Computed values

With PBEsol, we obtain for TiTa (P3m1) a lattice parameter a of 2.888 Å, a cell length c of 14.47 Å, a density of 10.90 g/cm^3, an average nearest-neighbor distance ⟨dNN⟩ of 2.871 Å, a shortest bond length from Ta to its first coordination sphere of 2.888 Å and a longest Ta bond length in the first coordination shell of 3.022 Å.

Calculations on NiPtSi (P63/mmc) (at 5 GPa) with PET-OMAD-S (machine-learned potential) yield an atomic volume of 12.1 Å³ per atom.

With PBE, we obtain for RuSnAs2 (R3m) (at 2 GPa) an atomic volume of 24.1 Å³ per atom.

With r²SCAN+D3(BJ), we obtain for SbB7N8 (P-6m2) a density of 3.050 g/cm^3, an average nearest-neighbor distance ⟨dNN⟩ of 1.602 Å, a lattice parameter a of 2.774 Å, a cell length c of 25.28 Å and a mean distance between the antimony site and the 3 closest atoms of 1.601 Å.

With SevenNet-l3i5 (machine-learned potential), we obtain for SnCs2GeBr6 (P4/m) (+1.6% (100) biaxial strain) an atomic volume of 38.6 Å³ per atom.

With LDA, we obtain for Co (Fd-3m) a highest spin moment of any atom of 1.648 μ_B and an energy relative to hcp of 256.4 meV/atom. When Co (P63/mmc) is measured, the ordered moment is 1.71 μB (powder, for Co).

With GFN1-xTB (tight binding), we obtain for ordered AlAs0.5P0.5 (P3m1) (+1.5% (10-10) biaxial strain) an atomic volume of 21.9 Å³ per atom.

With r²SCAN, we obtain for MgS (F-43m) a shear modulus (VRH average) of 21.12 GPa, an E_VRH of 56.73 GPa, an elastic constant C11 of 75.25 GPa, an elastic constant C12 of 52.55 GPa and an elastic constant C44 of 31.99 GPa.

With SevenNet-l3i5 (machine-learned potential), we obtain for VTaO4 (P-4m2) (remark: without LO-TO splitting) a highest phonon wavenumber at q = 0 (without LO–TO splitting) of 634 1/cm.

With WC, we obtain for B2 RuAl (Pm-3m) a N(E) within ~0.2 eV of EF of 0.778 states/eV per atom and a Fermi-surface average of vF of 5.657 10⁵ m/s.

Calculations on SnFe6As (P-6m2) (under biaxial strain of -3% in the (0001) plane, other dimensions fixed) with PBE yield a N(E) within ~0.2 eV of EF of 0.709 states/eV per atom, a spin polarization near the Fermi level of -6.21 %, a highest spin moment of any atom of 2.319 μ_B and a direction-averaged in-plane stress σip (positive for tension) of -10.36 GPa.

With PBEsol, we obtain for NbTa5C6 (Pmmm) (+1.5% (001) biaxial strain) a longest Ta bond length in the first coordination shell of 2.255 Å and a strain along the (001) plane normal of -0.886 %.

Calculations on Cr2SbTe (P-6m2) (under biaxial strain of +2.4% in the (0001) plane, other dimensions fixed) with AM05 yield a N(E) within ~0.2 eV of EF of 0.587 states/eV per atom, a Fermi-surface average of vF of 4.113 10⁵ m/s, a spin polarization near the Fermi level of 29.24 %, a highest spin moment of any atom of 2.982 μ_B, an elastic strain energy of 12.09 meV/atom and a direction-averaged in-plane stress σip (positive for tension) of 3.797 GPa.

With rSCAN, we obtain for Fe4MnW (P63mc) a N(E) within ~0.4 eV of EF of 0.662 states/eV per atom, a spin polarization near the Fermi level of -12.32 % and a highest spin moment of any atom of 3.395 μ_B.

Calculations on Al2GaSb3 (I-4m2) with r²SCAN yield a directional harmonic mean hole mass ⟨1/mh*⟩⁻¹ of 0.153 m_e, a shear modulus (VRH average) of 33.16 GPa, an E_VRH of 82.89 GPa, an elastic constant C11 of 105.6 GPa and an elastic constant C12 of 21.72 GPa.

Calculations on AlCu (P-6m2) (-2% uniaxial strain along [1-100]) with PBEsol yield a strain averaged over the two transverse directions of 0.686 %.

With PET-OMAD-S (machine-learned potential), we obtain for GaAlAsSb (P3m1) (-2% biaxial strain in the (0001) plane) an atomic volume of 24.8 Å³ per atom.

Calculations on ordered In0.5Ga0.5N (P3m1) (+2.4% (0001) biaxial strain) with PBEsol yield a strain along the (0001) plane normal of -1.471 %.

With HSE06@PBE, we obtain for PbCa2O4 (Pbam) a theoretical band gap of 2.72 eV. Experiment gives PbCa2O4 (Pbam) an optical gap of 2.94 eV (from a Tauc plot, at an unstated temperature, by diffuse reflectance, on a powder).

With HSE03, we obtain for VAsBr (Cmmm) (at 3 GPa) a highest spin moment of any atom of 2.108 μ_B.

With PBEsol, we obtain for Sn5Cu6 (C2/c) (-1% (001) biaxial strain) a theoretical band gap of 0.00 eV. In the lab, unstrained Sn5Cu6 (C2/c) shows a band gap of 0 eV (metallic, no gap).

With PBE, we obtain for CsCl-type AlCo a N(E) within ~0.2 eV of EF of 0.453 states/eV per atom, a Fermi-surface average of vF of 3.059 10⁵ m/s, a shear modulus (VRH average) of 109.3 GPa, an E_VRH of 272.4 GPa, an elastic constant C11 of 272.9 GPa and an elastic constant C44 of 146.3 GPa. When AlCo (Pm-3m) is measured, the Young's modulus is 300 GPa.

Calculations on W4Se5Te3 (P3m1) with PBE+D3(BJ) yield an E_f of -0.35 eV per atom.

With PBE, we obtain for ordered Sn0.5Ge0.5 (P63mc) (+2.4% (11-20) biaxial strain) a lowest optical phonon frequency at Γ (imaginary shown as negative) of 40.38 1/cm.